Calculated properties

formula & symmetry & case & theory & remark & result & measured \\
\hline
GaAl2P3 & I-4m2 & +1.6% uniaxial strain along [001], other dimensions held & PBEsol & - & avg. NN distance rNN 2.376 Å; minimum first-shell coordination distance d_min of Al 2.377 Å; maximum distance from Al to its first-shell neighbors 2.380 Å & - \\
L11 PtCu & - & +3% biaxial strain parallel to (0001) & PBEsol & - & lowest optical phonon frequency at Γ (imaginary shown as negative) 122.6 1/cm; phonon-induced electrical resistivity parallel to the basal plane at 300 K 3.423 μΩ-cm; phonon resistivity ρph parallel to c at T = 300 K 6.338 μΩ-cm; electron-phonon coupling constant λ 0.159; conduction-electron mean free path at 300 K 24.57 nm & - \\
β′-ZnCu & - & - & PBEsol & - & electron-phonon coupling constant λ 0.318; conduction-electron mean free path at 300 K 16.58 nm & - \\
rock-salt calcium sulphide & - & -2% uniaxial strain parallel to [001] & PBEsol & - & mass density 2.721 g/cm³; avg. NN distance rNN 2.759 Å; minimum first-shell coordination distance d_min of Ca 2.759 Å; maximum distance from Ca to its first-shell neighbors 2.824 Å; average lateral strain 0.294 % & unstrained CaS (oldhamite, Fm-3m): density = 2.58 g/cm³ (specific gravity) \\
TaWGe₄ & P4/mmm & - & MACE-MPA-0 (machine-learned potential) & without LO-TO splitting & highest phonon wavenumber at q = 0 (without LO–TO splitting) 251 1/cm & - \\
VNbCB & P3m1 & fixed VNbCN cell & r2SCAN & - & product of resistivity and electron mean free path in the ab plane 8.506 10⁻¹⁶ Ω m²; ρλ product along [001] 13.01 10⁻¹⁶ Ω m² & - \\
SrRh2 & Fd-3m & - & PBEsol & - & ν (Hill average) 0.339; aggregate compressional wave velocity VP 4.587 km/s; isotropic aggregate VS 2.262 km/s; elastic Debye temperature θD 285.8 K & Debye temperature = 250 K (cubic Laves phase C15 (MgCu2 type), ceramic, calorimetric, specific heat) \\
Mg₂PI & R3̄m & - & PBEsol & - & lowest optical phonon frequency at Γ (imaginary shown as negative) 23.57 1/cm; average electronic part of the relative permittivity 7.561; average κL at 300 K 1.688 W/mK; κL perpendicular to c at 300 K 2.022 W/mK; lattice thermal conductivity κL along c at 300 K 1.018 W/mK; average lattice thermal conductivity of the isotopically pure crystal at 300 K 1.708 W/mK & - \\
BaAlGeH & P3m1 & +1.6% uniaxial strain parallel to [0001] & PBEsol & - & bulk elastic modulus 49 GPa & - \\
Pd₃Cu₃Sn₂ & P6̄m2 & - & PBEsol & - & calculated band gap Eg 0.00 eV & - \\
yttrium platinum antimonide & F4̄3m & under 0.5 GPa & PBEsol & - & lowest optical phonon frequency at Γ (imaginary shown as negative) 133.8 1/cm; average κL at 300 K 5.539 W/mK; average lattice thermal conductivity of the isotopically pure crystal at 300 K 5.563 W/mK & - \\
ordered InP₀.₇₅As₀.₂₅ & I4̄2m & - & GFN1-xTB (tight binding) & - & bulk elastic modulus 64 GPa & - \\
RbLiSe & P4/nmm & on the lattice of RbLiS & PBEsol & - & avg. NN distance rNN 2.804 Å; mean distance between the selenium site and the 4 closest atoms 2.554 Å & - \\
rock-salt SrO & Fm-3m & - & PBEsol & - & volume per atom 16.9 Å³/atom & volume = 17.19 Å³/atom (298 K, diffraction) \\
cuprite dicopper oxide & - & +1% uniaxial strain parallel to [001] & rigid-ion Morse (force field) & - & lowest optical phonon frequency at Γ (imaginary shown as negative) -35.20 1/cm & - \\
WRuN & P4/nmm & - & PET-OMAD-S (machine-learned potential) & - & bulk elastic modulus 326 GPa & - \\
Sn3SiO8 & Immm & - & r2SCAN & - & electron effective mass m* 0.24 m0 & - \\
L12 LaPd3 & Pm-3m & -3.6% biaxial strain in the (001) plane & AM05 & - & volume per atom 17.2 Å³/atom & unstrained LaPd3 (Pm-3m): volume = 18.89 Å³/atom (diffraction) \\
purple plague (AuAl₂) & Fm3̄m & - & PBE & without LO-TO splitting & highest phonon wavenumber at q = 0 (without LO–TO splitting) 251 1/cm & - \\
wurtzite AlN & P63mc & +2% biaxial strain in the (0001) plane, other dimensions held & PBE & - & electron effective mass m* 0.28 m0 & - \\
BaSrNBr & P2/m & - & PET-OMAD-S (machine-learned potential) & - & volume per atom 26.4 Å³/atom & - \\
HfSiC₂ & P4̄m2 & - & r2SCAN & - & E_f -0.14 eV/atom & - \\
LiO3Br & R3m & - & PBEsol & - & volume per atom 15.8 Å³/atom & - \\
CsCl-type TiRu & - & - & r2SCAN & - & electron-phonon coupling constant λ 0.128; conduction-electron mean free path at 300 K 37.07 nm & - \\